Calculated properties

According to SevenNet-0 (machine-learned potential), a neutral tin vacancy (site 1 of 3) in Sn₃GeO₈ (Pmmm, #47) (relative to the pure elements, supercell of 24 atoms) has a defect formation energy of 11.21 eV.
At the PBE level, HfZrTiN₃ (P3m1, #156) shows a D(E) averaged from about 0.4 eV below to about 0.4 eV above EF of 0.333 states/eV per atom.
According to EAM (force field), FeMo₂Ni₂ (C2/m, #12) (remark: not the ground state) has an average volume per atom of 13.3 Å3/atom.
In the lab, LiNbO3 (R3c) shows an electron affinity of 1.5 eV. According to PBEsol, the (11-20) surface of ilmenite-type LiNbO3 (R-3) (5.2 Å film) has an EA of 3.48 eV.
According to r²SCAN+D3(BJ), a free-standing 2D crystal of MgCl₂ (Pmma, #51) (thickness of 2 layers) has an effective mass of electrons of 0.38 m_0.
When Ga2O3 (C2/m) is measured, a = 4.982, c = 13.433 Å (298 K, on the paper's own axes). At the PBE level, beta-Ga₂O₃ (C2/m, #12) shows an a-axis length of 12.47 Å, a unit-cell parameter b of 3.088 Å, a c of 5.883 Å and a conventional-cell β of 103.7 °.
According to PBEsol, a (101̄1) slab of K₃P (P6₃/mmc, #194) (8.9 Å thick) has an EA of 2.12 eV.
At the CHGNet 0.3.0 (machine-learned potential) level, a (0001) slab of trigonal Te (6.0 Å thick) shows a surface energy of 0.19 J m-2.
At the HSE06@PBE level, a free-standing 2D crystal of Ge₂CO₂ (I4̄m2, #119) (thickness of 3 layers) shows an EA of 5.62 eV.
At the PBE level, a (100) slab of PtNiAl₂ (Pmn2₁, #31) (6.2 Å thick) shows a vacuum work function of 4.68 eV.
Measurements on InP (F-43m) find a volume of 25.41 Å³/atom (diffraction). According to PET-OMAD-S (machine-learned potential), InP has an average volume per atom of 25.4 Å3/atom.
At the PBEsol level, a (112̄0) slab of Hg₄ZnSeTe₄ (R3m, #160) (6.7 Å thick) shows a surface energy of 0.20 J m-2.